First-principles data

DFT (r2SCAN) run on Ni3Cu2Ga2 in C2/m finished: shear modulus = 51.1 GPa, Young's modulus = 139 GPa, Poisson ratio = 0.36, density = 8.99 g/cm³, hydrostatic bulk modulus = 166 GPa, universal anisotropy index = 5.2
r²SCAN+U run on MnIn₂GaO₆ (manganese indium gallium oxide) in P1, No. 1 finished: shear modulus = 75.5 GPa, Young's modulus = 198 GPa, Poisson ratio = 0.31, density = 6.66 g/cm³, hydrostatic bulk modulus = 166 GPa, universal anisotropy index = 0.31
DFT (r2SCAN) run on MgRhF₆ (magnesium rhodium fluoride) in P312, No. 149 finished: shear modulus = 37.6 GPa, Young's modulus = 95.8 GPa, Poisson ratio = 0.27, density = 4.31 g/cm³, hydrostatic bulk modulus = 69.8 GPa, universal anisotropy index = 0.57
DFT (r2SCAN) run on Ir₂B₃ (iridium boride) in C2/m, No. 12 finished: shear modulus = 69.9 GPa, Young's modulus = 191 GPa, Poisson ratio = 0.37, density = 13.7 g/cm³, hydrostatic bulk modulus = 242 GPa, universal anisotropy index = 2.3
DFT (r2SCAN) run on Ir₅CuAl₄ intermetallic in P4/mmm, No. 123 finished: shear modulus = 133 GPa, Young's modulus = 338 GPa, Poisson ratio = 0.28, density = 14.1 g/cm³, hydrostatic bulk modulus = 251 GPa, universal anisotropy index = 0.07
r²SCAN+rVV10 run on cadmium(II) sulfide in R3m, No. 160 finished: shear modulus = 15.9 GPa, Young's modulus = 44.1 GPa, Poisson ratio = 0.38, density = 4.79 g/cm³, hydrostatic bulk modulus = 63.0 GPa, universal anisotropy index = 0.53 [experiment: CdS (P63mc): shear modulus = 15 GPa, Young's modulus = 41 GPa (polycrystal, 298 K), Poisson's ratio = 0.364 (isotropic average of measured elastic constants); CdS (hexagonal, P63mc): density = 4.82 g/cm³ (298 K); CdS (wurtzite, P63mc): bulk modulus = 62 GPa (298 K)]
DFT (r2SCAN) run on CrMnCuAu intermetallic in I-4m2, No. 119 finished: shear modulus = 58.7 GPa, Young's modulus = 152 GPa, Poisson ratio = 0.29, density = 10.5 g/cm³, hydrostatic bulk modulus = 122 GPa, universal anisotropy index = 1.1
DFT (r2SCAN) run on Sc2HfNiIr2Al3 in Amm2 finished: shear modulus = 42.0 GPa, Young's modulus = 115 GPa, Poisson ratio = 0.37, density = 8.86 g/cm³, hydrostatic bulk modulus = 146 GPa, universal anisotropy index = 3.0
DFT (r2SCAN) run on Y3RhPd2In2Sn in Amm2 finished: shear modulus = 35.5 GPa, Young's modulus = 95.3 GPa, Poisson ratio = 0.34, density = 7.98 g/cm³, hydrostatic bulk modulus = 99.7 GPa, universal anisotropy index = 0.41
DFT (r2SCAN) run on Zr₂Ni₄InGa intermetallic in P-3m1, No. 164 finished: shear modulus = 62.0 GPa, Young's modulus = 164 GPa, Poisson ratio = 0.33, density = 8.24 g/cm³, hydrostatic bulk modulus = 156 GPa, universal anisotropy index = 0.05
DFT (r2SCAN) run on La₄Ag₂AuGa intermetallic in R-3m, No. 166 finished: shear modulus = 19.5 GPa, Young's modulus = 52.6 GPa, Poisson ratio = 0.35, density = 7.90 g/cm³, hydrostatic bulk modulus = 59.5 GPa, universal anisotropy index = 0.44
r²SCAN+U run on MnCr₂IrO₈ (manganese chromium iridium oxide) in Cmmm, No. 65 finished: shear modulus = 110 GPa, Young's modulus = 285 GPa, Poisson ratio = 0.30, density = 6.74 g/cm³, hydrostatic bulk modulus = 234 GPa, universal anisotropy index = 2.5